Calculated properties

Compound	Space group	Functional	Remark	Formation energy [eV per atom]	lab value
NaCl-type ytterbium(II) selenide	-	SCAN	-	-2.2	formation enthalpy -443.9 kJ/mol (298 K, mean of second and third law, EuSe thermal functions used, Knudsen weight loss)
cubic Laves phase PrPt₂	-	DFT-HSE06	-	-1.1	-
Cs₂SnP₂Se₆	P2₁/c, No. 14	DFT (LDA)	-	-0.6	-
B20 cobalt monosilicide	-	rVV10	-	-0.5	formation enthalpy -24 kcal/mol (FeSi type)
Ce₁₅B₈N₂₅	R3̄c, No. 167	DFT-r2SCAN	-	-1.6	-
Rh₂TiSn	I4/mmm, No. 139	DFT-PBEsol	-	-0.8	-
Re₂P	Pnma, No. 62	DFT (LDA)	-	-0.4	-
potassium chlorate(VII)	Pnma, No. 62	r²SCANh	-	-0.7	formation enthalpy -432.75 kJ/mol (298 K)
orthorhombic trichromium dicarbide	-	revPBE+D3	-	-0.2	formation enthalpy -21.008 kcal/mol (298 K)
high-temperature Ru₂Ge₃	-	HSE06+D3	-	-0.6	-
rock-salt BaS	Fm-3m	PBE+D3	-	-2.2	formation enthalpy -443.5 kJ/mol, or -2.298 eV/atom (NaCl type, 298 K)
Ni2NbAl	Fm-3m	r²SCAN+D4	-	-0.5	-
Tl₂Hg₃S₄	C2/c, No. 15	HSEsol	-	-0.3	-
CeIn₃	Pm3̄m, No. 221	RPBE	-	-0.4	formation enthalpy -47.88 kcal/mol (AuCu3 type, 298 K, DTA)
YNiGe₃	Cmmm, No. 65	r²SCAN+D3	-	-0.6	-
EuZn₂P₂	P3̄m1, No. 164	HSE06+D3	-	-0.9	-
Zn3P2S8	P-4n2	vdW-DF2	-	-0.5	-
CeRhIn₅	P4/mmm, No. 123	revTPSS	-	-0.5	-
Cs₂CdSn₃Se₈	P2₁2₁2₁, No. 19	AM05	-	-0.7	-
cubic BZO	-	r²SCAN+D4	-	-3.6	formation enthalpy -1779.5 kJ/mol, or -3.6886 eV/atom (298 K)
C15 GdPt₂	-	rVV10	-	-1.1	formation enthalpy -299.9 kJ/mol (powder, direct synthesis calorimetry)
LiMgVO₄	Cmcm, No. 63	PBE0	-	-2.6	-
gamma-cuprous iodide	-	PET-OMat (a learned potential that was trained on PBE), at its own relaxed structure and not DFT's	-	-0.1	formation enthalpy -67.8 kJ/mol, or -0.351 eV/atom (marshite, 298 K)
Bi₆Cu₃S₁₀I	Pnma, No. 62	r²SCAN0	-	-0.4	-
vacancy-ordered double perovskite cesium hexabromotellurate	-	r²SCAN0	-	-1.3	-
sinoite (disilicon dinitride oxide)	-	r²SCAN+rVV10	-	-1.9	formation enthalpy -887.5 kJ/mol (sinoite, 298.15 K)
Ba₆SbB₃S₁₂	P2₁/c, No. 14	r²SCAN, corrected for spin-orbit coupling	-	-1.6	-
CdCl2-type nickel dichloride	-	revTPSS	it relaxed far from the starting structure	-0.7	formation enthalpy -305.3 kJ/mol (298 K)
EuIrGe₃	I4mm, No. 107	DFT-PBEsol	-	-0.7	-
orthorhombic perovskite samarium scandium oxide	-	r²SCAN+D3	-	-3.9	-
copper(II) metaborate	I4̄2d, No. 122	DFT-PBEsol	-	-2.0	-
Sr(NO3)2	Pa-3	rev-vdW-DF2	-	-1.2	formation enthalpy -978.2 kJ/mol (298 K)